At the PET-OMat-S (machine-learned potential) level, Ga<sub>4</sub>AlSb<sub>2</sub>As<sub>3</sub> (R3m, No. 160) shows a C44 of 29.47 GPa, a polycrystalline Poisson's ratio ν (Hill average) of 0.248, a Vickers hardness (empirical model) of 4.792 GPa, a polycrystalline longitudinal sound velocity of 4.407 km s⁻¹, a transverse sound velocity v<sub>t</sub> of the polycrystalline aggregate of 2.551 km s⁻¹ and a Θ<sub>D</sub> (elastic) of 283.2 K. At the MACE-MPA-0 (machine-learned potential) level, BaBe2P2 (I4/mmm) shows a C44 of 31.98 GPa, a polycrystalline Poisson's ratio ν (Hill average) of 0.269, a polycrystalline longitudinal sound velocity of 5.508 km s⁻¹, a transverse sound velocity v<sub>t</sub> of the polycrystalline aggregate of 3.094 km s⁻¹ and a Θ<sub>D</sub> (elastic) of 387.4 K. At the Stillinger-Weber (force field) level, Zn5S4Se (R3m) shows a C44 of 25.43 GPa, a polycrystalline Poisson's ratio ν (Hill average) of 0.353, a polycrystalline longitudinal sound velocity of 5.238 km s⁻¹, a transverse sound velocity v<sub>t</sub> of the polycrystalline aggregate of 2.499 km s⁻¹ and a Θ<sub>D</sub> (elastic) of 306.1 K. At the PET-OMat-S (machine-learned potential) level, TaV<sub>2</sub>W<sub>3</sub>C<sub>3</sub> (P3m1, No. 156) shows a C44 of 104.8 GPa, a polycrystalline Poisson's ratio ν (Hill average) of 0.287, a polycrystalline longitudinal sound velocity of 5.745 km s⁻¹, a transverse sound velocity v<sub>t</sub> of the polycrystalline aggregate of 3.141 km s⁻¹ and a Θ<sub>D</sub> (elastic) of 451.6 K. According to PET-MAD-S 1.6 (machine-learned potential), Mg<sub>2</sub>ZnBi<sub>2</sub> (P3m1, No. 156) has a C44 of 14.74 GPa, a polycrystalline Poisson's ratio ν (Hill average) of 0.313, a polycrystalline longitudinal sound velocity of 3.261 km s⁻¹, a transverse sound velocity v<sub>t</sub> of the polycrystalline aggregate of 1.703 km s⁻¹ and a Θ<sub>D</sub> (elastic) of 190.2 K. According to PET-OMat-S (machine-learned potential), CsRb<sub>2</sub>InCl<sub>6</sub> (R3, No. 146) has a C44 of 6.23 GPa, a polycrystalline Poisson's ratio ν (Hill average) of 0.324, a polycrystalline longitudinal sound velocity of 2.703 km s⁻¹, a transverse sound velocity v<sub>t</sub> of the polycrystalline aggregate of 1.380 km s⁻¹ and a Θ<sub>D</sub> (elastic) of 137.1 K. According to DFT-PBEsol, Cs<sub>2</sub>PuBr<sub>6</sub> (P-3m1, No. 164) has a C44 of 2.80 GPa, a frequency of the highest optical mode at Γ in the computed cell of 186.4 cm-1, a largest single-site spin moment (m<sub>max</sub>) of 4.145 μ_B, a polycrystalline Poisson's ratio ν (Hill average) of 0.308, a polycrystalline longitudinal sound velocity of 1.915 km s⁻¹ and a transverse sound velocity v<sub>t</sub> of the polycrystalline aggregate of 1.009 km s⁻¹. According to PET-OMat-S (machine-learned potential), SrCa<sub>2</sub>As<sub>2</sub> (P-3m1, No. 164) has a C44 of 29.25 GPa, a polycrystalline Poisson's ratio ν (Hill average) of 0.260, a polycrystalline longitudinal sound velocity of 4.327 km s⁻¹, a transverse sound velocity v<sub>t</sub> of the polycrystalline aggregate of 2.465 km s⁻¹ and a Θ<sub>D</sub> (elastic) of 259.4 K. According to DFT-PBEsol, MgYCuGa (F-43m, No. 216) has a C44 of 48.97 GPa, a direction-averaged ω<sub>p</sub> of 5.331 eV, a mean ρ<sub>0</sub> × λ over crystal directions of 13.60 10⁻¹⁶ Ω m², a polycrystalline Poisson's ratio ν (Hill average) of 0.283, a polycrystalline longitudinal sound velocity of 4.729 km s⁻¹ and a transverse sound velocity v<sub>t</sub> of the polycrystalline aggregate of 2.599 km s⁻¹. At the MACE-MPA-0 (machine-learned potential) level, Mg<sub>3</sub>ScAg<sub>4</sub> (P4/mmm, No. 123) shows a C44 of 40.17 GPa, a polycrystalline Poisson's ratio ν (Hill average) of 0.310, a polycrystalline longitudinal sound velocity of 3.961 km s⁻¹, a transverse sound velocity v<sub>t</sub> of the polycrystalline aggregate of 2.078 km s⁻¹ and a Θ<sub>D</sub> (elastic) of 258.7 K. At the PET-OMAD-S (machine-learned potential) level, Cs<sub>3</sub>Ag<sub>3</sub>As<sub>2</sub> (R-3m, No. 166) shows a C44 of 9.71 GPa, a polycrystalline Poisson's ratio ν (Hill average) of 0.326, a polycrystalline longitudinal sound velocity of 2.327 km s⁻¹, a transverse sound velocity v<sub>t</sub> of the polycrystalline aggregate of 1.183 km s⁻¹ and a Θ<sub>D</sub> (elastic) of 124.7 K. According to PET-OMAD-S (machine-learned potential), Pb<sub>3</sub>CdSnTe<sub>5</sub> (R3m, No. 160) has a C44 of 26.95 GPa, a polycrystalline Poisson's ratio ν (Hill average) of 0.322, a polycrystalline longitudinal sound velocity of 2.852 km s⁻¹, a transverse sound velocity v<sub>t</sub> of the polycrystalline aggregate of 1.461 km s⁻¹ and a Θ<sub>D</sub> (elastic) of 154.2 K. At the rVV10 level, InGa<sub>3</sub>Te<sub>2</sub>S<sub>2</sub> (P3m1, No. 156) shows a C44 of 9.91 GPa and a polycrystalline Poisson's ratio ν (Hill average) of 0.278. According to DFT-PBEsol, HgCdSSe (P63mc) has a C44 of 12.99 GPa, a polycrystalline Poisson's ratio ν (Hill average) of 0.374, a polycrystalline longitudinal sound velocity of 3.390 km s⁻¹, a transverse sound velocity v<sub>t</sub> of the polycrystalline aggregate of 1.522 km s⁻¹ and a Θ<sub>D</sub> (elastic) of 171.0 K. At the PET-OMAD-S (machine-learned potential) level, epsilon-HfH<sub>2</sub> (I4/mmm, No. 139) shows a C44 of 37.98 GPa, a frequency of the highest optical mode at Γ in the computed cell of 1359 cm-1, a polycrystalline Poisson's ratio ν (Hill average) of 0.407, a polycrystalline longitudinal sound velocity of 4.077 km s⁻¹, a transverse sound velocity v<sub>t</sub> of the polycrystalline aggregate of 1.616 km s⁻¹ and a Θ<sub>D</sub> (elastic) of 267.2 K. According to DFT-PBEsol, Hg<sub>7</sub>S<sub>4</sub>Te<sub>3</sub> (R3m, No. 160) has a C44 of 12.10 GPa, a polycrystalline Poisson's ratio ν (Hill average) of 0.363, a polycrystalline longitudinal sound velocity of 2.969 km s⁻¹, a transverse sound velocity v<sub>t</sub> of the polycrystalline aggregate of 1.376 km s⁻¹ and a Θ<sub>D</sub> (elastic) of 150.1 K. According to PET-OMat-S (machine-learned potential), LuNa<sub>2</sub>GaS<sub>4</sub> (I-4, No. 82) has a C44 of 13.46 GPa, a polycrystalline Poisson's ratio ν (Hill average) of 0.374, a polycrystalline longitudinal sound velocity of 3.515 km s⁻¹, a transverse sound velocity v<sub>t</sub> of the polycrystalline aggregate of 1.579 km s⁻¹ and a Θ<sub>D</sub> (elastic) of 177.8 K. At the MACE-MPA-0 (machine-learned potential) level, Nb4InZnC2 (P-6m2) shows a C44 of 81.80 GPa, a polycrystalline Poisson's ratio ν (Hill average) of 0.287, a polycrystalline longitudinal sound velocity of 5.770 km s⁻¹, a transverse sound velocity v<sub>t</sub> of the polycrystalline aggregate of 3.152 km s⁻¹ and a Θ<sub>D</sub> (elastic) of 419.1 K. According to DFT-PBEsol, geikielite (MgTiO3) (R-3) has a C44 of 82.39 GPa, a polycrystalline Poisson's ratio ν (Hill average) of 0.281, a polycrystalline longitudinal sound velocity of 8.686 km s⁻¹, a transverse sound velocity v<sub>t</sub> of the polycrystalline aggregate of 4.795 km s⁻¹ and a Θ<sub>D</sub> (elastic) of 733.5 K. Experimentally, it has a longitudinal speed of sound of 8.38 km/s (ilmenite structure, polycrystal), a transverse speed of sound of 4.49 km/s (ilmenite structure, polycrystal) and a Debye temperature of 687 K (from elastic constants, from the density and sound velocities measured by Liebermann). At the PET-OMat-S (machine-learned potential) level, Sc<sub>2</sub>In<sub>2</sub>YN<sub>5</sub> (R3m, No. 160) shows a C44 of 77.32 GPa, a polycrystalline Poisson's ratio ν (Hill average) of 0.265, a polycrystalline longitudinal sound velocity of 6.893 km s⁻¹, a transverse sound velocity v<sub>t</sub> of the polycrystalline aggregate of 3.900 km s⁻¹ and a Θ<sub>D</sub> (elastic) of 552.8 K. According to PET-OMat-S (machine-learned potential), LaCu<sub>2</sub>Ga<sub>2</sub> (I4/mmm, No. 139) has a C44 of 2.46 GPa and a polycrystalline Poisson's ratio ν (Hill average) of 0.425. At the MACE-MPA-0 (machine-learned potential) level, Ti<sub>2</sub>InO (P6<sub>3</sub>/mmc, No. 194) shows a C44 of 67.88 GPa, a polycrystalline Poisson's ratio ν (Hill average) of 0.319, a polycrystalline longitudinal sound velocity of 5.598 km s⁻¹, a transverse sound velocity v<sub>t</sub> of the polycrystalline aggregate of 2.888 km s⁻¹ and a Θ<sub>D</sub> (elastic) of 394.8 K. According to MACE-MPA-0+D3(BJ) (machine-learned potential), Ba<sub>4</sub>Hf<sub>3</sub>O<sub>10</sub> (I4/mmm, No. 139) has a C44 of 62.66 GPa, a polycrystalline Poisson's ratio ν (Hill average) of 0.268, a polycrystalline longitudinal sound velocity of 5.595 km s⁻¹, a transverse sound velocity v<sub>t</sub> of the polycrystalline aggregate of 3.152 km s⁻¹ and a Θ<sub>D</sub> (elastic) of 418.3 K. According to PET-OMAD-S (machine-learned potential), Mo<sub>4</sub>Ru<sub>3</sub>Al (P4/mmm, No. 123) has a C44 of 139.7 GPa, a polycrystalline Poisson's ratio ν (Hill average) of 0.327, a polycrystalline longitudinal sound velocity of 6.014 km s⁻¹, a transverse sound velocity v<sub>t</sub> of the polycrystalline aggregate of 3.053 km s⁻¹ and a Θ<sub>D</sub> (elastic) of 418.1 K.